Computed values

When yttrium orthovanadate (I4<sub>1</sub>/amd) is calculated with LDA, the formation enthalpy is -3.3 eV/atom. Experimentally, Na2S (Fm-3m) has a formation enthalpy of -364.8 kJ/mol (298 K). When antifluorite sodium sulfide is calculated with r2SCAN+D4, the formation enthalpy is -1.3 eV/atom. Experiment gives ZrAl2 (P63/mmc) a formation enthalpy of -168.9 kJ/mol (C14 Laves, MgZn2 type (hP12), 298 K, solution calorimetry in liquid Al). When C14 ZrAl2 (P63/mmc) is calculated with HSEsol, the formation enthalpy is -0.6 eV/atom. When Pb<sub>2</sub>V<sub>2</sub>O<sub>5</sub>(SeO<sub>3</sub>)<sub>2</sub> (P-1) is calculated with PBE+D3, the formation enthalpy is -1.6 eV/atom. When Na<sub>2</sub>CdGe<sub>2</sub>S<sub>6</sub> (Cc) is calculated with revPBE (remark: it relaxed far from the starting structure), the formation enthalpy is -0.7 eV/atom. When Y<sub>3</sub>Sc<sub>2</sub>Al<sub>3</sub>O<sub>12</sub> garnet is calculated with r2SCAN+D3, the formation enthalpy is -3.7 eV/atom. As measured, ThC2 (C2/c) has a formation enthalpy of -117.2 kJ/mol (monoclinic, 298 K). We ran rev-vdW-DF2 on α-ThC2 (C2/c) and found that its formation enthalpy is -0.3 eV/atom. When NaCl-type strontium telluride is calculated with revPBE, the formation enthalpy is -1.7 eV/atom.